Simulation summary

Bis(ethylcyclopentadienyl)ruthenium adsorbed on amorphous Ta2O5 with 4.7 OH per nm² (1.27 nm² cell) was studied in ωB97M-V//r2SCAN+rVV10 (remark: not checked against measurements; one patch of a glass that a learned potential made; the slab has a lower form), where its molecular adsorption energy (negative if bound) equals -1.48 eV.
Pt$_{11}$Zr$_9$ (space group I4/m) (r2SCAN structure) was studied in LAK + Boltzmann transport with a constant mean free path (remark: not checked against measurements), where its transverse orbital magnetoresistance Δρ/ρ (averaged over three axes, with field times mean free path at 100 T nm) equals 4.2 %, its transverse orbital magnetoresistance Δρ/ρ (averaged over three axes, with field times mean free path at 1000 T nm) equals 93 %, its longitudinal orbital magnetoresistance Δρ/ρ (averaged over three axes, with field times mean free path at 100 T nm) equals 1.9 % and its longitudinal orbital magnetoresistance Δρ/ρ (averaged over three axes, with field times mean free path at 1000 T nm) equals 29 %.
Within r2SCAN+rVV10, the reaction SiMe3(NMe2) → SiMe3* + NMe2* (dissociative adsorption) on Ag(111) surface, no adsorbates or surface termination groups (1.15 nm² cell) (remark: not checked against measurements) is found to have an adsorption energy before reaction (negative if bound) of -0.87 eV and a reaction energy (from the separated reactants to the product) of 0.58 eV.
[Mn(C$_2$H$_4$O$_7$P$_2$)(H$_2$O)$_4$]²⁻ dissolved in water (octahedral, sextet, ligand bound by 2 phosphoryl O, protonated at alcohol O; ligand, in any protonation state: 1-hydroxyethane-1,1-diphosphonate) was studied in ωB97M-V/SMD//B3LYP-D4 with no outer waters, where its intrinsic atomic orbital charge on Mn equals 1.43 e, its intrinsic atomic orbital charge on the 1-hydroxyethane-1,1-diphosphonate ligand equals -3.48 e, its mean intrinsic atomic orbital charge per water ligand equals 0.01 e, its intrinsic atomic orbital charge on the most positive H equals 0.429 e and its spin population on Mn equals 4.79.
Mg migration by the interstitial mechanism in beta-Si3N4 (space group P63/m) (path: the lowest for long-range travel along one line, charge +2) was studied in HSE06 hybrid DFT (remark: not checked against measurements), where its lowest principal value of the saddle's elastic dipole less the ground state's orientation average (positive if it expands the crystal) equals -0.6 eV, its middle principal value of the saddle's elastic dipole less the ground state's orientation average (positive if it expands the crystal) equals 0.5 eV and its highest principal value of the saddle's elastic dipole less the ground state's orientation average (positive if it expands the crystal) equals 0.5 eV.
NaTaO$_3$ with the perovskite structure ((001) film at -2% biaxial strain, space group Pnma) was studied in r2SCAN+rVV10 (remark: not checked against measurements), where its effective coordination number of Ta equals 6, its largest displacement of Ta from its ideal site equals 0.00 Å and its largest displacement of O from its ideal site equals 0.50 Å.
Within r2SCAN+rVV10, SOCl$_2$ on Ru(0001) bearing a (2×2) quarter layer of O at hcp sites (coverage 0.99 per nm², intact) (remark: at best metastable, as a reacted form is lower in r2SCAN+rVV10) is found to have a deformation energy of the surface of 0.03 eV, a deformation energy of the adsorbate of 0.10 eV, an interaction energy of the deformed adsorbate and surface of -1.07 eV, a nonlocal dispersion term of the adsorption energy of -0.41 eV, a zero-point energy change on adsorption of 0.01 eV and a highest harmonic wavenumber of the adsorbate of 1047 cm-1.
Within r2SCAN+rVV10, one Ta atom on free-standing monolayer h-BN with a single B vacancy whose 3 rim atoms are replaced by O (at the transition state for passing through) is found to have a shortest Ta-N distance of 2.46 Å and a deformation energy of the sheet of 5.39 eV.
A vacant oxygen site in N$_2$OSi$_2$ (space group Cmc2$_1$) (net spin 0 μB at charge 0 and 1 μB at charge -1) was studied in r2SCAN meta-GGA (remark: this method missed its lab check), where its transition level above valence band (0/-1) equals 5.02 eV and its transition level below conduction band (0/-1) equals 0.61 eV.
Within r2SCAN+rVV10 on rev-vdW-DF2 geometries, an ordered monolayer of the alcohol C4H10O (R-OH → RO* + ½ H2, R = butyl) on Co(0001) (clean surface) (5.44 molecules per nm², 2 per cell) (remark: not checked against measurements) is found to have a reaction energy per molecule (from the uncoated surface and the gas, negative if favourable) of -1.06 eV and a work function of the uncoated surface of 5.11 eV.
TiCl$_2$* decomposition to TiCl* + Cl* on the Si termination of C49-TiSi$_2$(021) in the a < c < b cell setting was studied in harmonic transition-state theory on rev-vdW-DF2 (remark: this method missed its lab check on barriers), where its log10 of the forward rate constant in s⁻¹ (200 °C) equals 9.6, its log10 of the forward rate constant in s⁻¹ (300 °C) equals 10.2, its log10 of the forward rate constant in s⁻¹ (400 °C) equals 10.5 and its log10 of the backward rate constant in s⁻¹ (300 °C, per site at unit coverages) equals 7.5.
one Au atom on free-standing monolayer 1H-MoS2 with a vacancy of one Mo and all its six S neighbours was studied in rev-vdW-DF2 on r2SCAN+rVV10 geometries (remark: the same calculation in r2SCAN+rVV10 missed its lab check; the empty opening is metastable), where its binding energy (at its deepest site, against the free atom, positive if bound) equals 5.83 eV and its energy relative to an adatom on the pristine sheet (at its deepest site) equals -4.93 eV.
An In atom (with a share of the trapped electrons; neighbours O at 2.14, 2.18, 2.18 and 2.35 Å; nearest metal In at 2.80 Å; 4.04 Å from the defect) at interstitial H (charge -1; as a hydroxyl; nearest metals In at 2.6 Å, In at 2.7 Å, Zn at 2.8 Å, Ga at 2.8 Å and Zn at 3.2 Å) in amorphous In-Ga-Zn-O (In:Ga:Zn = 2:1:1) was studied in r2SCAN meta-GGA (remark: not checked against measurements; a learned potential made the glass; it may ionize in a larger cell; metals trap two of the electrons, and in HSE06 such forms are almost never as stable as charge +1; without the cell's charged background, about 0.2 eV higher per unit of positive charge; with the core hole its sign may differ), where its initial-state In 1s binding-energy shift (relative to its element's mean in the defect-free film) equals -0.09 eV and its initial-state In 1s binding-energy shift (relative to the same atom without the defect) equals -0.39 eV.
Within PBEsol on r2SCAN geometries, Ti substituting for Zr at the I2 intrinsic stacking fault on (0001) in Zr (space group P6$_3$/mmc) (remark: not checked against measurements) is found to have a segregation energy (on the site nearest the fault plane, negative if bound) of 0.000 eV and a segregation energy (on the lowest site near the fault, negative if bound) of -0.025 eV.
oxygen vacancy (V_O) in a-In$_2$O$_3$ (180-atom sample no. 4, Fermi level at the conduction band minimum, against ½O2) was studied in r2SCAN meta-GGA (remark: a learned potential made the glass; not checked against measurements), where its lowest formation energy plus long-range migration barrier (charge +2) equals 1.99 eV.
the elementary step Ti(CH$_3$)(NH$_3$)Cl$_3$* → Ti(NH$_3$)Cl$_3$* + CH$_3$* on TiN(100) with mixed N/Ti termination was studied in r2SCAN+rVV10//rev-vdW-DF2 (remark: this method puts whole depositions too far uphill), where its reaction energy (each species adsorbed separately) equals 0.74 eV.
An ordered monolayer of the carboxylic acid C12H24O3 (R-COOH → RCOO* + H*, R = 11-hydroxyundecyl, H* on a surface anion) on bare Cu2O(111) was studied in BEEF-vdW on rev-vdW-DF2 geometries (remark: this kind of calculation missed its lab check; a non-stoichiometric surface may be more stable; at one density or more, not every molecule is bonded to the surface; at one density or more, protons moved, so the layer isn't quite the equation's product; at one density or more, includes a rearrangement of the surface), where its packing density with the lowest energy per molecule (out of 3.23 and 4.84) equals 3.23 molecules/nm².
A Zn atom (neighbours O at 1.89, 1.92 and 2.09 Å; nearest metal Ga at 2.92 Å; 2.3 Å from the defect) at an O vacancy (charge +1; the missing O was bonded to 2 In and 2 Zn; nearest metals In at 1.9 Å, In at 2.3 Å, Zn at 2.3 Å, Zn at 2.4 Å and Zn at 3.4 Å) in amorphous In-Ga-Zn-O (In:Ga:Zn = 1:3:2) was studied in HSE06 on r2SCAN geometries (remark: not checked against measurements; a learned potential made the glass; the isotropic part lacks core polarization; this form is never the stable one in HSE06), where its isotropic ⁶⁷Zn hyperfine coupling equals 71.7 MHz, its principal ⁶⁷Zn hyperfine value (smallest in size) equals 67.6 MHz, its principal ⁶⁷Zn hyperfine value (middle in size) equals 69.4 MHz and its principal ⁶⁷Zn hyperfine value (largest in size) equals 78.1 MHz.
An O atom (bonded to 1 Si at 1.66 Å and 1 P at 1.66 Å with an angle of 148°; bonded to the added P; 0.1 Å into the Si from the Si/SiO2 interface at the channel's upper face) at a Si dangling bond (backed by two Si and one O) with P in place of the Si (charge 0; 0.5 Å into the Si from the Si/SiO2 interface at the channel's upper face) in a stack of HfO$_2$/SiO$_2$ bilayer on (001) silicon was studied in HSE06 hybrid DFT (remark: one small model of the interface), where its intrinsic-atomic-orbital (IAO) charge of O (ground state) equals -0.85 e.
L12 ScGa3 (space group Pm-3m) was studied in r2SCAN meta-GGA (remark: not checked against measurements), where its electron-phonon coupling constant λ equals 0.593, its transport electron-phonon coupling constant λ_tr equals 0.598 and its logarithmic average phonon energy ω_log equals 16.4 meV. In the lab, ScGa3 (Pm-3m) shows an electron–phonon coupling constant of 0.45 (by McMillan's formula, inverted McMillan formula from Tc and the Debye temperature).
Pyridine adsorbed on amorphous MoO3 with 4.1 OH per nm² (a model of molybdenum's native oxide) (1.46 nm² cell, gas at 10 Pa) was studied in transition-state theory on ωB97M-V//r2SCAN+rVV10 (remark: not checked against measurements; one patch of a glass that a learned potential made), where its log10 of the equilibrium fractional coverage by the intact molecule, ignoring reactions (250 °C) equals -5.6.
Al-doped Si (Fd-3m, 3.12 at.% substitutional Al, 1.5×10²¹ cm⁻³) (periodic array of neutral dopants, at the undoped r2SCAN lattice, no spin-orbit coupling) was studied in HSE06 on r2SCAN geometries (remark: not checked against measurements), where its Fermi level below the valence band edge equals 0.353 eV and its Fermi level below the conduction band edge equals 1.367 eV.
C (space group Fd$\bar{3}$m) (under a constant hydrostatic pressure of 8 GPa, in tension along [100], other stresses relaxed, stress and strain counted from the hydrostatic state) was studied in RPBE, where its true tensile stress (at 30% tensile strain) equals 202.6 GPa, its true tensile stress (at 32.5% tensile strain) equals 207.9 GPa, its true tensile stress (at 35% tensile strain) equals 211.5 GPa, its true tensile stress (at 37.5% tensile strain) equals 213.0 GPa, its true tensile stress (at 40% tensile strain) equals 211.3 GPa and its true tensile stress (at 42.5% tensile strain) equals 208.3 GPa.
Within r2SCAN molecular dynamics, the recoil ejection of CuF from the surface of F/Cu(111) at a coverage of 9.1 atoms/nm² (kick along the outward normal to the group CuF as a whole with ligands that it shared with its neighbours, which has 9 Cu-Cu, 1 Cu-F and 2 F-Cu bonds to the surface and whose Cu lies 1.33 Å below the highest atom, 0.66 nm² cell at 0 K, one trajectory after a recoil of 6.213 eV) (remark: may be off, as the trajectory didn't conserve energy well) is found to have a kinetic energy of the CuF along the normal (at 138.24 fs) of 1.17 eV and a kinetic energy of the CuF along the normal (at 172.67 fs) of 0.77 eV.
Within DD-RSH-CAM, an arsenic-for-titanium substitution in cubic O$_3$SrTi (space group Pm$\bar{3}$m) (remark: this charge state isn't settled) is found to have a distance from the As atom to its nearest neighbour, O (charge +1) of 1.84 Å, a displacement of the As atom from the lattice site (charge +1) of 0.00 Å, a distance from the As atom to its nearest neighbour, O (charge -1) of 1.82 Å and a displacement of the As atom from the lattice site (charge -1) of 0.29 Å.
the isolated neutral Al–I diatomic system (lowest electronic state found, head-on collision, by centre-of-mass energy) was studied in scalar-relativistic MP2 (remark: not checked against measurements), where its distance of closest approach (at 1 eV) equals 1.850 Å, its distance of closest approach (at 3 eV) equals 1.775 Å, its distance of closest approach (at 10 eV) equals 1.609 Å, its distance of closest approach (at 30 eV) equals 1.369 Å, its distance of closest approach (at 100 eV) equals 1.049 Å and its distance of closest approach (at 300 eV) equals 0.795 Å.
Within PBEsol ΔSCF on r2SCAN+rVV10 geometries, a Cl atom (bonded to Ta; Cl-Ta 2.27 Å; one of 3 alike) of gaseous tantalum pentachloride (TaCl5) (isolated molecule) (remark: its lab check passed, but lacked some of these elements) is found to have a core-level Cl 2p3/2 binding energy (from the vacuum level, calibrated to one measured line) of 206.23 eV and a core-level Cl 2p3/2 binding-energy shift (relative to Cl bonded to H in gaseous HCl) of -1.16 eV.
the reaction Si3H8* + Cl* → SiH3SiH2SiH2* + HCl* on Si-terminated ZrSi2(021) (axes c < a < b) was studied in RPBE//rev-vdW-DF2 (remark: not checked against measurements; a pose with a barely broken bond is lower), where its reaction energy (each species adsorbed separately) equals 0.51 eV.
the gas-phase dissociative electron attachment e⁻ + MoCl(CO)2 → Mo(CO)2⁻ + Cl was studied in PBE0-D3(BJ)//ωB97X-D3(BJ) (remark: not checked against measurements; a ground state's spin is unsure), where its thermochemical threshold energy at 0 K equals 3.04 eV.
Within harmonic transition-state theory on r2SCAN+rVV10//rev-vdW-DF2, the reaction CH3CH2CH2CH2* → CH3CH2CH2CH* + H* on Si-terminated hexagonal MoSi2(10-11) (remark: the same calculation in rev-vdW-DF2 missed its lab check on barriers) is found to have a log10 of the forward rate constant in s⁻¹ (200 °C) of 5.1, a log10 of the forward rate constant in s⁻¹ (300 °C) of 6.4, a log10 of the forward rate constant in s⁻¹ (400 °C) of 7.3 and a log10 of the backward rate constant in s⁻¹ (300 °C, per site at unit coverages) of 4.6.
cleavage of the SiO–Cl bond in gas-phase SiOCl was studied in ωB97M-V//ωB97X-D3(BJ) (remark: not checked against measurements), where its bond dissociation energy at 0 K equals 1.76 eV.
Within DD-PBE0 on HSE06 geometries, the complex formed by an interstitial fluorine atom and a vacant gallium site in GaN (charge -1, spin 1/2, about C1 symmetry) is found to have a net spin on all the F atoms of 0.02 electrons, a net spin on all the Ga atoms of -0.01 electrons and a net spin on all the N atoms of 0.99 electrons.